r2SCAN-L gives AgAu2In in P4/mmm a density of states within about 0.4 eV of the Fermi level of 0.284 states/eV per atom.
DFT-PBEsol gives rhombohedral Sr2AsCl in R-3m a volume of 30.2 Å³ per atom.
HISS predicts that monoclinic Cd2GeSn3Se6 in C2/m (remark: doubtful: the cell and its end members may not have kept one structure) has an energy of mixing from CdSnSe2 and GeSnSe2 in the P4/mmm structure of 4.873 meV/atom.
PET-OMat-S (machine-learned potential) gives V2CoC in R3m a lowest optical phonon at the zone centre (negative if imaginary) of 114.1 cm⁻¹.
DFT-PBEsol predicts that Bi2SO6 in C2/c has a lowest optical phonon at the zone centre (negative if imaginary) of 61.78 cm⁻¹, a mean electronic relative permittivity of 5.370 and a long-wavelength refractive index (mean over directions) of 2.317.
DFT-HSE06 gives tetragonal AgCdAsS4 in I-4 a calculated band gap of 2.52 eV.
PBEsol+DMFT predicts that rhombohedral Hf2NbCN in R3m has a calculated band gap of 0.00 eV.
Stillinger-Weber (force field) gives monoclinic Cd6SeS3Te2 in C2 a volume of 28.1 Å³ per atom.
DFT-HSE06 gives V5Co in Cmmm a calculated band gap of 0.00 eV.
vdW-DF gives monoclinic Sn2OH2 in C2/m a volume of 20.7 Å³ per atom.
HISS predicts that tetragonal Pb3MgSe4 in P4/mmm has a volume of 27.3 Å³ per atom.
RPA@r2SCAN predicts that tetragonal InB4PSb4 in I-4 has an energy of formation of 0.24 eV per atom.
DD-r2SCANH gives tetragonal Li2O in P4_2/mnm (starting from the P42/mnm structure) a calculated smallest direct gap of 6.893 eV.
DFT-HSE06 predicts that cubic BaFeO3 in Pm-3m (-2.25% biaxial strain in (001), no Poisson relaxation) has a calculated band gap of 0.00 eV.
DFT-r2SCAN predicts that triclinic CsMgBeBr5 in P1 has a mean electron mass of 0.36 electron masses.
DFT-PBEsol gives Sr2Ca4TeSeS4 in C2 (remark: doubtful) a mean electron mass of 0.40 electron masses.
DFT-PBEsol predicts that orthorhombic Mg2Sn2SSe3 in Pmm2 has a lowest optical phonon at the zone centre (negative if imaginary) of -33.07 cm⁻¹.
DFT-PBEsol predicts that Pd2AuZn3 in P4/mmm has an elastic constant C33 of 168.1 GPa, an elastic constant C44 of 72.67 GPa, a Drude plasma energy (mean over directions) of 7.117 eV, a Drude plasma energy (in the basal plane) of 6.730 eV, a Drude plasma energy (along c) of 7.836 eV and a resistivity times mean free path, ρλ (mean over directions) of 10.39 10⁻¹⁶ Ω m².
SevenNet-l3i5 (machine-learned potential) predicts that Hf2Pt2ZnHg in C2/m has a volume of 18.2 Å³ per atom.
DFT-PBEsol predicts that monoclinic HfZrMo2N4 in P2/m has a volume of 10.8 Å³ per atom.
CAM-B3LYP gives zinc blende BeSe in F-43m ((111)-plane biaxial strain: +2.4%) a calculated band gap of 6.40 eV. Experimentally, unstrained BeSe (F-43m) has a band gap of 4.0 eV.
r2SCAN+SOC gives trigonal Nb4Ta3Mo2 in P-3m1 (at the lattice parameters of Nb4W3Mo2) a density of states within about 0.2 eV of the Fermi level of 0.982 states/eV per atom.
HISS predicts that Ga3AlPN3 in Pm (-1.6% uniaxial strain along [100]) has a calculated band gap of 1.46 eV.
HISS+SOC gives hexagonal NbCu2 in P6/mmm (at the lattice parameters of NbAu2) a calculated band gap of 0.00 eV.
HISS predicts that orthorhombic MoP in Cmcm has a density of states within about 0.2 eV of the Fermi level of 0.398 states/eV per atom and a mean Fermi velocity of 6.659 10⁵ m/s.
PET-MAD-S 1.6 (machine-learned potential) gives rhombohedral CdSe in R3m a volume of 28.9 Å³ per atom. As measured, CdSe (P63mc) has a volume of 28.05 Å³/atom (diffraction).
vdW-DF3-opt2 gives PtS2Cl2 in C2/m an energy of formation of -0.57 eV per atom.
PBEsol+U gives tetragonal Zn2GaPN4 in I-4 ((001)-plane biaxial strain: +1%) a volume of 10.2 Å³ per atom.
DFT-r2SCAN predicts that monoclinic RuPt5Al6 in C2/m has a mean distance from Ru to its 8 nearest neighbours of 2.639 Å and a mean distance from Pt to its 8 nearest neighbours of 2.660 Å.
DFT-r2SCAN predicts that Lu3HfPd4 in Cm (+0.8% uniaxial strain along [001]) has a density of states within about 0.2 eV of the Fermi level of 0.545 states/eV per atom, an energy relative to the unstrained cell of 0.398 meV/atom and a uniaxial stress, positive in tension of 0.688 GPa.
DFT-PBEsol gives W2RuPt in P4/mmm an elastic constant C33 of 552.8 GPa, an elastic constant C44 of 225.7 GPa, a Drude plasma energy (mean over directions) of 6.352 eV, a Drude plasma energy (in the basal plane) of 6.486 eV, a Drude plasma energy (along c) of 6.076 eV and a resistivity times mean free path, ρλ (mean over directions) of 8.653 10⁻¹⁶ Ω m².
DFT-r2SCAN gives monoclinic ZnHgWO4 in Cc a hole mass (harmonic mean over directions) of 0.747 m_e, a highest zone-centre vibration of the computed cell of 914.5 cm⁻¹ and an energy of mixing from Zn2WO4 and Hg2WO4 in the C2/c structure of -103.7 meV/atom.